DFT-r2SCAN run on Sr2ZrMnO6 in Fm-3m finished: calculated k-mesh bandgap (can be wider than the actual bandgap, values under 0.1 eV given as 0) = 2.48 eV
DFT-PBEsol run on Zn2SSe in R3m finished: total energy with respect to the P3m1 structure = -3.23 meV/atom
PET-OMat-S (machine-learned potential) run on Hg2TeS in P-4m2 finished: lowest optical phonon frequency at Γ (imaginary shown as negative) = 18.66 cm⁻¹
SevenNet-l3i5 (machine-learned potential) run on Li2TaNbSe6 in P4/m finished: volume = 23.9 Å^3/atom
DFT-PBEsol run on AlTaS4 in Cmmm finished: mean density of states in a window of roughly ±0.2 eV centred on EF = 0.161 states/eV per atom
HSE06@PBE run on MgZn5O6 in P31m, biaxially strained by -2.25% in the (0001) plane, cell otherwise fixed finished: calculated Eg = 2.96 eV
mBJ run on ScInN2 in C2/m finished: calculated Eg = 2.63 eV
PBE+D3(BJ) run on beta-GaS in P63/mmc, on the lattice of GaSe finished: elastic stiffness c33 = 7.17 GPa, elastic stiffness c44 = 5.71 GPa, polycrystalline Poisson's ratio ν (Hill average) = 0.120 [lab value: unstrained GaS (P63/mmc): C33 36 GPa; unstrained GaS (β, P63/mmc): C44 8.1 GPa (single crystal, Brillouin scattering)]
DFT-r2SCAN run on In2Ga3Sc3N8 in Pm finished: mean distance d_avg of the 4 nearest atoms from the Sc site = 2.101 Å
GLLB-SC run on MgSnN2 in I-42d finished: hole effective mass mh* harmonically averaged over directions = 0.554 m_e
DFT-PBE run on cubic BP finished: heat of formation = -0.43 eV atom⁻¹ [lab value: formation enthalpy -115.5 kJ/mol (cubic, 298 K)]
vdW-DF-C09 run on tetragonal BaTiO3 in P4mm, ε_[001] = -2%, uniaxial finished: volume = 12.6 Å^3/atom [lab value: unstrained BaTiO3 (P4mm): volume 12.86 Å³/atom (diffraction)]
DFT-PBE run on TlGaSe2 in I222, +3% uniaxial strain along [010] finished: conduction-band effective mass = 0.24 m_e
revPBE run on θ-TaN in P-6m2 finished: heat of formation = -1.01 eV atom⁻¹ [lab value: TaN (phase not stated): formation enthalpy -243.3 kJ/mol, or -1.261 eV/atom (298 K)]
DFT-PBEsol run on HgZnSSe in R3m, +1.5% biaxial strain in the (0001) plane finished: volume = 24.3 Å^3/atom
DFT (LDA) run on PbSnI4 in R-3m finished: bulk elastic modulus = 20 GPa
PW91 run on Ga8P5As2Sb in R3m finished: heat of formation = -0.34 eV atom⁻¹
DFT-r2SCAN run on CdPbSeTe in Pmm2 (remark: without LO-TO splitting) finished: highest phonon wavenumber at q = 0 (without LO–TO splitting) = 157 cm⁻¹
LAK run on AuNi2 in I4/mmm, spins alternating (110) planes (remark: doubtful) finished: mean density of states in a window of roughly ±0.4 eV centred on EF = 0.968 states/eV per atom
PET-OMat-S (machine-learned potential) run on Ta2Nb2V2C5N in Pm, -2% (001) biaxial strain finished: volume = 11.1 Å^3/atom
DFT-PBEsol run on PtPd2NiSi4 in Pm, ε_[100] = +1%, uniaxial finished: cell length a = 5.502 Å, b-axis lattice constant = 3.466 Å, lattice constant c = 5.885 Å, theoretical density = 8.566 g/cm3, average nearest-neighbor distance ⟨dNN⟩ = 2.375 Å, minimum first-shell coordination distance d_min of Pd = 2.410 Å
DFT (LDA) run on Pb2SeS in P-4m2 finished: conduction-band effective mass = 0.47 m_e
vdW-DF run on LiNbCl6 in R-3, -0.8% uniaxial strain along [0001] finished: volume = 25.1 Å^3/atom
SevenNet-l3i5 (machine-learned potential) run on LaYO3 in P3m1 finished: volume = 15.3 Å^3/atom
CHGNet 0.3.0 (machine-learned potential) run on In2PAs in Cm, +1.6% (001) biaxial strain finished: strain energy per atom = 1.552 meV/atom, mean in-plane normal stress in the tension-positive convention = 0.508 GPa
PBE0@PBE run on zinc blende ZnO, -4.5% (110) biaxial strain finished: calculated Eg = 3.13 eV [lab value: unstrained ZnO (zinc blende, F-43m): band gap 3.27 eV]
DFT (LDA) run on Ba8NBi4F in C2/m, ε_[001] = +0.5%, uniaxial finished: maximum first-shell bond length around bismuth = 3.857 Å, mean transverse strain ε_trans = -0.104 %
DFT-PBE run on PbSiC2 in P3m1, -2% (0001) biaxial strain finished: out-of-plane strain normal to (0001) = 0.567 %
DFT-PBEsol run on Ba2PbSnO6 in P4/mmm (remark: doubtful) finished: mean density of states in a window of roughly ±0.2 eV centred on EF = 0.050 states/eV per atom
MACE-MPA-0 (machine-learned potential) run on ScInAl2O6 in R3 finished: volume = 10.5 Å^3/atom
DFT (LDA) run on W2SeTe3 in P3m1, at 3 GPa finished: volume = 21.5 Å^3/atom
TPSS run on CoNi3Ge2Si2 in Pm finished: calculated Eg = 0.00 eV